DFT results

1. Na2LiWO3F3 (space group R3): PET-OMAD-S (machine-learned potential) volume 12.6 Å³ per atom
2. cubic LiMoTiZr (space group F4̄3m, no. 216): PBEsol volume 16.5 Å³ per atom
3. HfMoInN (space group P-3m1): r2SCAN+D3(BJ)-ATM volume 15.7 Å³ per atom
4. orthorhombic ordered Zr₀.₅Hf₀.₅N (space group Pmmn, no. 59): r2SCAN volume 11.8 Å³ per atom
5. rhombohedral Mo₂Ti₃Si₂C₇ (space group R3m, no. 160), -1.5% biaxial strain in the (0001) plane: HSE06 volume 11.8 Å³ per atom
6. zinc-blende Si₀.₅Ge₀.₅ (space group F4̄3m, no. 216): LDA volume 21.1 Å³ per atom
7. monoclinic ordered Cd₀.₅Hg₀.₂₅Zn₀.₂₅Te (space group Pm, no. 6): BEEF-vdW volume 35.7 Å³ per atom
8. rhombohedral CdAgPdBa (space group R3m, no. 160): r2SCAN volume 26.9 Å³ per atom
9. orthorhombic MoTaTi₂Si₄ (space group Pmm2, no. 25): PBEsol volume 14.8 Å³ per atom
10. Y3AgAl3Ge2 (space group P-62m): r2SCAN+SOC volume 20.4 Å³ per atom
11. trigonal Zn₂Pt₂Ge (space group P3̄m1, no. 164): r2SCAN volume 16.3 Å³ per atom
12. Al4NPAs2 (space group P-42m): PBEsol volume 18.4 Å³ per atom
13. tetragonal Sc₄Dy (space group I4/mmm, no. 139): PBEsol volume 24.5 Å³ per atom
14. trigonal Al₃Ga₃TeSe₂S₃ (space group P31m, no. 157): LDA volume 23.3 Å³ per atom
15. In2Ga2PAs3 (space group P3m1): vdW-DF3-opt2 volume 25.3 Å³ per atom
16. cubic IrNbTaHf (space group F4̄3m, no. 216): r2SCAN+SOC volume 17.3 Å³ per atom
17. wolframite-type gallium orthoniobate: optPBE-vdW volume 11.0 Å³ per atom [experimental value: GaNbO4 (C2): volume = 12.59 Å³/atom (diffraction)]
18. trigonal SnZrSe₃Te (space group P3m1, no. 156): rVV10 volume 28.3 Å³ per atom
19. tetragonal Pt₂YBa (space group P4/mmm, no. 123): OFR2 volume 23.7 Å³ per atom
20. Ir4PdPt3 (space group I4/mmm): HSE06 volume 14.5 Å³ per atom
21. tetragonal silver thioaluminate (AgAlS₂) (space group P4̄m2, no. 115), at 1.5 GPa: LDA volume 19.8 Å³ per atom [experimental value: AgAlS2 (P3m1) at ambient pressure: volume = 18.14 Å³/atom (diffraction)]
22. tetragonal NaAg₂AsSe₄ (space group I4̄, no. 82): PBEsol volume 26.6 Å³ per atom
23. tetragonal CdNaSb (space group P4/nmm, no. 129): LDA volume 25.4 Å³ per atom
24. tetragonal BeCd₂S₂Te (space group I4̄m2, no. 119): r2SCAN volume 24.0 Å³ per atom